HfSnO4 in Cmmm, -1.5% biaxial strain in the (001) plane; DFT (LDA); theoretical band gap: 2.21 eV
MoRh2Al in P4/mmm; PET-MAD-S 1.6 (machine-learned potential); shear modulus (VRH average): 112.3 GPa; Hill-averaged Young's modulus: 285.1 GPa; elastic constant C11: 378.9 GPa; elastic constant C12: 94.71 GPa; elastic constant C13: 153.8 GPa; elastic constant C33: 294.7 GPa
TaPt2 in Immm; DFT-r2SCAN; average volume per atom: 15.8 Å3/atom [measured: TaPt2 (Cmcm): volume = 15.90 Å³/atom (diffraction)]
Nb3Mo in Immm; DFT-r2SCAN; average volume per atom: 17.3 Å3/atom
Ba2N2Cl in C2/c; BEEF-vdW; average volume per atom: 24.6 Å3/atom
AgZr6Sn in P-6m2; PET-OMAD-S (machine-learned potential); bulk modulus B: 101 GPa
RbKCsTiOF5 in Imm2; DFT-PBEsol (remark: doubtful); effective mass of electrons: 7.01 m_e
MgTiAuZn in F-43m; DFT-PBEsol; formation enthalpy: -0.34 eV/atom